Compound & Space group & Case & Theory & Remark & Result & lab value \\
\hline
CrPS4 & C2/m & - & HSE06 & - & calculated band gap 2.17 eV & optical gap = 1.4 eV (optical absorption edge) \\
Ti2CrPt2CuAl2 & P-4m2 & - & r2SCAN+SOC & - & density of states within about 0.4 eV of the Fermi level 0.440 states/eV per atom & - \\
In2GaAl5N8 & Cm & neutral antisite Ga on the In sublattice (site 1 of 2), 32-atom supercell, elemental reference states & HSE06 & doubtful: it includes the strain energy of another functional's geometry & defect formation energy -1.56 eV & - \\
Ta2W3C5 & P-6m2 & neutral native C interstitial, 40-atom supercell, elemental reference states & HSE06 & doubtful: it includes the strain energy of another functional's geometry & defect formation energy -0.40 eV & - \\
La2Zn3GaGe4 & P-4m2 & neutral antisite Ga on the Ge sublattice (site 2 of 3), 30-atom supercell, elemental reference states & PET-OMAD-S (machine-learned potential) & doubtful: it relaxed to a cell whose proportions differ from the given one's by over 8% & defect formation energy -0.20 eV & - \\
Sc2IrCu & Fm-3m & W at the Sc position, 1 in every 16 substituted & EV93 & - & density of states within about 0.4 eV of the Fermi level 0.634 states/eV per atom & - \\
Sr2AsI & - & (11-20)-cut slab, thickness: approx. 9 Å, indexing: ordered cell, substitution: Sb for outermost As & HSE06 & - & calculated smallest direct gap 1.627 eV & - \\
Ag2HgSnS2Te2 & C2 & Bi at the S position, 1 in every 8 substituted & mBEEF & doubtful: it includes the strain energy of another functional's geometry & substitution energy 1.12 eV & - \\